Crystal; Symmetry; Case; experimental value; Method; Remark; Result
Ga2TeS; R3m; uniaxial [1-100] strain of -3%, laterally clamped; -; GW (G0W0 from r²SCAN); -; calculated smallest direct gap 1.579 eV
CeZrSbO6; P312; -; -; TASK; doubtful: so small a gap may close between the k-points; calculated band gap 0.03 eV
Ru2Cu4Al5In3; C2; -; -; PET-OMat-S (machine-learned potential); -; energy of formation -0.14 eV per atom
MgHg5S6; C222; -; -; HSE; -; mean electron mass 0.10 electron masses
rock-salt barium sulfide; Fm-3m; ε_biax = +2.4% in the (111) plane, all other strains zero; unstrained BaS (rock salt, Fm-3m): band gap = 3.78 eV (indirect); r²SCAN0; -; calculated band gap 4.01 eV
Cd3Hg3S2Te4; P3m1; -; -; GGA-PBEsol; -; "shear modulus (Hill average) 13.66 GPa; Young's modulus (Hill average) 37.23 GPa; elastic constant C11 63.62 GPa; elastic constant C12 37.97 GPa; elastic constant C13 31.99 GPa; elastic constant C33 77.01 GPa"
TiNb3Ga4; Pmm2; -; -; r²SCAN+D3(BJ)-ATM; doubtful: it includes the strain energy of another functional's geometry; energy of formation -0.45 eV per atom
CdHg3Te4; I-42m; -1% biaxial strain in the (100) plane; -; HSE; -; calculated band gap 0.29 eV
VPdPt; Pmmm; -; -; PET-OMat-S (machine-learned potential); -; volume 14.6 Å³ per atom
PtBiS; P213; -; -; PET-MAD-S 1.6 (machine-learned potential); -; volume 21.4 Å³ per atom
C22H12N2O2S; P-1; under 0.5 GPa; C22H12N2O2S (P-1): a = 7.175, b = 10.612, c = 10.682 Å (173.1 K, X-ray diffraction, on the paper's own axes); rVV10; -; "lattice constant a 6.998 Å; lattice constant b 10.41 Å; lattice constant c 10.53 Å; density 1.635 g/cm³; mean distance to the nearest neighbour 1.206 Å; shortest distance from H to its first shell of neighbours 1.082 Å"
La8AsP3Sb4; I4/mmm; -; -; GGA-PBEsol; without LO-TO splitting; top optical phonon 206 cm⁻¹
Ti3Cu5; P4/mmm; -; -; SevenNet-l3i5 (machine-learned potential); -; lowest optical phonon at the zone centre (negative if imaginary) 85.24 cm⁻¹
Cs4Mg2Cd2Sb3As; Fmm2; -; -; mBJ; -; calculated band gap 0.94 eV
WMoIr2Ru4; Amm2; keeping the WMoIr2Co4 lattice; -; MGGAC; -; density of states within about 0.2 eV of the Fermi level 0.487 states/eV per atom
Sr2Al3GaSe8; Pm; -; -; vdW-DF-C09; -; hole mass (harmonic mean over directions) 0.687 m_e